Computed values

formula; symmetry; system; theory; remark; result; expt.
Nb2V3Mo; #166; biaxially strained by -1% in the (0001) plane; PBEsol; -; "energy relative to the unstrained cell 2.634 meV/atom; mean in-plane stress, positive in tension -2.832 GPa"; -
Ru3Co5; #25; -; BEEF-vdW; -; net magnetic moment 0.67 μB per atom; -
GaAl4PAs4; #160; in the unit cell of InAl4PAs4; PBEsol; -; hole mass (harmonic mean over directions) 0.193 m_e; -
o-MAX TiMo2AlC2; -; -; HSE06; -; "density of states within about 0.4 eV of the Fermi level 0.347 states/eV per atom; shear modulus (Hill average) 131.9 GPa; Young's modulus (Hill average) 335.5 GPa; elastic constant C11 406.6 GPa; elastic constant C12 205.4 GPa; elastic constant C13 146.1 GPa"; -
KGeVCl6; #5; 90° spin spiral; PBEsol; -; largest spin moment on one atom 1.905 μB; -
MgBe2Zn3Te6; P3m1; -; PBEsol; -; formation energy -0.41 eV per atom; -
Ti4Cu3; I4/mmm; -; PBEsol; -; volume 14.3 Å³ per atom; -
TiCuNiGa; #216; -; PBEsol; -; "elastic constant C44 104.6 GPa; Poisson's ratio (Hill average) 0.355"; -
MnPtCu2; I4/mmm; spins 120° spiral; AM05; -; "density of states within about 0.4 eV of the Fermi level 0.491 states/eV per atom; largest spin moment on one atom 3.561 μB; energy relative to the parallel start 94.79 meV per Mn atom"; -
phenanthrene (C14H10); -; at 1 GPa; SOGGA; doubtful; mean electron effective mass 2.68 electron masses; -
LaTiNbO6; #163; -; r²SCAN; doubtful; hole mass (harmonic mean over directions) 0.939 m_e; -
TiMoPd4; #12; -; PBEsol; -; formation energy -0.40 eV per atom; -
Mg2CdI6; #12; at 4 GPa; rMS-RPBEl; -; hole mass (harmonic mean over directions) 0.805 m_e; -
CoAg4Cu3; #156; -; SCAN+rVV10; -; "density of states within about 0.2 eV of the Fermi level 0.366 states/eV per atom; spin polarisation near the Fermi level -21.29 %; largest spin moment on one atom 1.858 μB"; -
Ca2PI; #156; -; AM05; -; volume 32.2 Å³ per atom; Ca2PI (R-3m): volume = 29.75 Å³/atom (diffraction)
SbInO3; #62; -; WC; -; theoretical band gap 1.63 eV; -